Computed values

As measured, unstrained SiO2 (P3221) has a volume of 13.03 Å³/atom (diffraction). With BKS (force field), we obtain for α-quartz SiO<sub>2</sub> (P3<sub>1</sub>21, #152) (under biaxial strain of -2% in the (0001) plane) an atomic volume of 12 Å^3/atom.

Calculations on Ca2TiMoO6 (Fm-3m) with PBEsol yield an atomic volume of 12 Å^3/atom.

Calculations on WMo<sub>2</sub>Si<sub>6</sub> (C222, #21) (uniaxial strain ∥ [100]: +2%) with PBE yield an atomic volume of 14 Å^3/atom.

Experimentally, Zr2Ag (I4/mmm) at ambient pressure has a volume of 21.08 Å³/atom (diffraction). With rev-vdW-DF2, we obtain for Zr<sub>2</sub>Ag (I4/mmm, #139) (1.5 GPa) an atomic volume of 21 Å^3/atom.

Experimentally, unstrained PtGe2 (Pnnm) has a volume of 17.39 Å³/atom (diffraction). With r2SCAN, we obtain for PtGe<sub>2</sub> (Pnnm, #58) (under biaxial strain of -1% in the (001) plane) an atomic volume of 18 Å^3/atom.

With r2SCAN, we obtain for V<sub>2</sub>CN (R-3m, #166) an atomic volume of 9 Å^3/atom.

With rev-vdW-DF2, we obtain for Al<sub>3</sub>B<sub>5</sub>N<sub>8</sub> (Pmm2, #25) (6 GPa) an atomic volume of 9 Å^3/atom.

Calculations on InAlAsSb (P3m1, #156) with PET-MAD-S 1.6 (machine-learned potential) yield an atomic volume of 29 Å^3/atom.